Simulation summary

CuScBaSe3 (Cmcm, no. 63) by mTASK => calculated minimum direct band gap 1.765 eV
Be2Cd3Se4Te (R3m, no. 160) by r2SCAN meta-GGA => calculated minimum direct band gap 0.526 eV
C6H18SSi2 (C2/c, no. 15), at p = 8 GPa by DSH => calculated minimum direct band gap 7.481 eV
gallium(II) sulfide (GaS) (R-3m, no. 166), -2% (10-10) biaxial strain by DFT-LDA => calculated minimum direct band gap 1.479 eV; vs lab value: GaS (3-layer polytype, R-3m): band gap = 2.55 eV (film, room-temperature photoluminescence)
C22H32Se4 (P-1), on the lattice of C22H32S4 by rVV10 => calculated minimum direct band gap 1.397 eV
InSeO3H (P-1), on the lattice of InSeO3F by HSE06 hybrid DFT => calculated minimum direct band gap 3.855 eV
magnesium metaborate (MgB2O4) (I4/m, no. 87) by DFT-LDA => calculated minimum direct band gap 4.729 eV
scandium tantalate (ScTaO4) (Cmmm, no. 65), uniaxially strained by -2% along [010] by rSCAN => calculated minimum direct band gap 3.063 eV
YLiCs2I6 (Fm-3m, no. 225), uniaxially strained by +2% along [110] by TASK => calculated minimum direct band gap 4.334 eV
K3SbO4 (Imm2, no. 44) by SCAN0 => calculated minimum direct band gap 4.898 eV
MoZn2O4 (C2/c, no. 15), uniaxially strained by -1.2% along [010] by HSE06 hybrid DFT => calculated minimum direct band gap 1.116 eV
PdBaO3 (P63mc, no. 186), lattice parameters set to CaPdO3 values by AM05 => calculated minimum direct band gap 1.656 eV
Ti3Y4O12 (R-3, no. 148), lattice parameters set to La4Ti3O12 values by PBEsol+U => calculated minimum direct band gap 3.086 eV
Pd2HfSe6 (C2/m, no. 12) by HSE06 hybrid DFT => calculated minimum direct band gap 1.029 eV
AgBa2SbO6 (I4/m, no. 87), uniaxially strained by -1.2% along [001] by HSE06 hybrid DFT (remark: doubtful: the k-points may have missed a band edge, or a crossing of bands) => calculated minimum direct band gap 2.191 eV
CoI3 (C2/m, no. 12), ε = +1.6% along [010], all other strain components zero by HSE06 hybrid DFT => calculated minimum direct band gap 1.738 eV